Calculated properties

crystal; space group; system; method; remark; electronic density of states near the Fermi level (within about 0.2 eV) [states/eV per atom]; spin polarization ratio near the Fermi energy [%]; largest local spin magnetic moment μ_spin [μB]; σ (uniaxial, tension positive) [GPa]; lab value
Mn₃N₂; I4/mmm; +3% strain along [001], no Poisson relaxation; PBEsol; not the ground state; 0.643; -53.39; 2.825; 12.81; unstrained Mn3N2 (I4/mmm): ordered moment = 3.4 μB (for Mn, 11 K, neutron powder diffraction)